potassium magnesium manganese fluoride K<sub>2</sub>MgMnF<sub>6</sub> (space group C2/m) by HSE03 -> largest on-site spin moment 4.286 Bohr magnetons
palladium platinum aluminum germanide PdPt<sub>3</sub>Al<sub>3</sub>Ge (space group P1) by PW91 -> theoretical energy gap 0.00 eV
Ru2GaAl (space group P4/mmm) by PET-OMAD-S (machine-learned potential) -> volume 13.2 Å3/atom
TiCuAl4 (space group Cmmm), neutral Al-on-Cu antisite, 24-atom cell, from the pure elements by r²SCAN -> E<sub>f</sub> 0.80 eV
C<sub>3</sub>Mo<sub>3</sub>N<sub>3</sub>Ta<sub>2</sub>W (space group P31m) by PBEsol -> volume 10.2 Å3/atom
antifluorite dilithium selenide (space group Fm-3m), iodine on the selenium site, sublattice concentration 1/16 by SevenNet-0 (machine-learned potential) -> substitutional energy 0.56 eV
baddeleyite (zirconium(IV) oxide), (010) facet, 7.9 Å thick film by PBE0@PBE -> theoretical minimum direct band gap 4.301 eV [experimental value: bulk ZrO2 (monoclinic, P21/c): smallest direct gap 5.3 eV (electron energy loss spectroscopy)]
Pt<sub>3</sub>SSe<sub>4</sub>Te, two-dimensional structure by PBEsol (remark: doubtful) -> electron affinity (EA) 4.62 eV
Zn3Cd5S4Se2Te2 (space group Cm) by PBEsol -> ΔE<sub>mix</sub> vs. Pm Cd<sub>4</sub>S<sub>2</sub>SeTe and Pm Zn<sub>4</sub>S<sub>2</sub>SeTe 7.388 meV per atom
tantalum niobium oxide TaNbO<sub>5</sub> (space group Pm), neutral interstitial lithium atom, 28-atom host supercell, chemical potentials taken from the elemental phases by MACE-MPA-0 (machine-learned potential) (remark: doubtful) -> E<sub>f</sub> -1.99 eV
TiNbMo2 (space group Imm2) by PBE -> bulk modulus B<sub>0</sub> 191 GPa
ordered Hf<sub>0.5</sub>Zr<sub>0.5</sub>O<sub>2</sub> (space group I4<sub>1</sub>/a), (110) facet, 7.1 Å thick film by PBE (remark: doubtful: it includes the strain energy of another functional's geometry) -> specific surface energy 1.01 J m-2
CGe<sub>2</sub>Si<sub>3</sub> (space group P3m1), neutral carbon interstitial, 24 atoms per supercell by GFN1-xTB (tight binding) -> DOS near E<sub>F</sub> (about ±0.4 eV) 0.289 states/eV per atom
SbVSe4 (space group P-6m2), Sn substituting for V, under +2% of biaxial strain in the (0001) plane (on the ordered crystal's own axes), 1 in 4 by PET-OMat-S (machine-learned potential) (remark: doubtful: it includes the strain energy of another functional's geometry) -> substitutional energy 1.99 eV
InGaSb2 (space group P3m1), (11-20) surface, 4.5 Å film by HSE06 -> VBM depth below vacuum 5.47 eV
As2Te3 (space group C2/m), neutral Te interstitial, 30-atom cell, Te-rich by PBE+D3(BJ) (remark: doubtful) -> E<sub>f</sub> 2.43 eV
ordered Sn<sub>0.5</sub>Ge<sub>0.5</sub>O<sub>2</sub> (space group P-42<sub>1</sub>m), (100) facet, 6.9 Å thick film by SevenNet-l3i5 (machine-learned potential) -> specific surface energy 0.85 J m-2
cadmium zinc telluride Cd<sub>2</sub>ZnTe<sub>3</sub> (space group P3m1) by r²SCAN -> theoretical maximum gap around the Fermi energy 1.283 eV, theoretical energy gap between occupied and unoccupied states 1.283 eV
BaAlBO3F2 (space group P-62c), neutral Al vacancy, 48-atom cell by r²SCAN -> total spin magnetic moment of the cell 3 Bohr magnetons, largest on-site spin moment 0.656 Bohr magnetons
ordered Mg<sub>0.5</sub>Hg<sub>0.5</sub>SiS<sub>3</sub> (space group R3) by MACE-MPA-0 (machine-learned potential) -> volume 19.3 Å3/atom
α-molybdenum digermanide, (100) facet, 12.6 Å thick film by PBE (remark: doubtful: it includes the strain energy of another functional's geometry) -> specific surface energy 1.73 J m-2
AsGa<sub>7</sub>Sb<sub>6</sub> (space group Cm), tin on the antimony site (site 3 of 6), sublattice concentration 1/18 by PBE -> substitutional energy 0.67 eV
ordered W<sub>0.5</sub>Mo<sub>0.5</sub>C (space group P-3m1), sulfur on the carbon site, sublattice concentration 1/18 by LDA -> DOS near E<sub>F</sub> (about ±0.4 eV) 0.275 states/eV per atom
BiSbSeTe2 (space group C2/m), sheet, 1 layer by PBE+D3(BJ) -> theoretical minimum direct band gap 1.097 eV
AsIn<sub>3</sub>PSb, thin film exposing the (100) face, ~9 Å slab cut parallel to {100} of the tetragonal parent structure, with Bi occupying the outermost As sites by PBEsol -> theoretical minimum direct band gap 0.185 eV
GeSi2N4 (space group P21/m), neutral Ge-on-Si antisite (site 1 of 2), 28-atom cell, from the pure elements by PBEsol -> E<sub>f</sub> 2.51 eV
CoCuSi4 (space group R-3m), (11-20) surface, 7.8 Å film by PET-OMat-S (machine-learned potential) -> specific surface energy 1.11 J m-2
calcium copper oxide CaCu<sub>2</sub>O<sub>2</sub> (space group I4<sub>1</sub>/amd) by r²SCAN -> E<sub>f</sub> -1.56 eV/atom
Hf3Ru3BiP2 (space group P-6) by SCAN -> DOS near E<sub>F</sub> (about ±0.4 eV) 0.435 states/eV per atom
AlGaInO<sub>6</sub>Sc (space group R3) by vdW-DF-cx -> electron effective mass m* 0.32 m₀
ordered Hg<sub>0.5</sub>Cd<sub>0.5</sub> (space group R-3m), (11-20) facet, 10.6 Å thick film by PBEsol -> theoretical energy gap 0.00 eV
ordered Rb<sub>0.5</sub>K<sub>0.5</sub>Bi<sub>2</sub> (space group I-4m2) by PBE+D4 (remark: doubtful: it includes the strain energy of another functional's geometry) -> ΔE<sub>mix</sub> vs. Fd-3m KBi<sub>2</sub> and Fd-3m RbBi<sub>2</sub> 1.462 meV per atom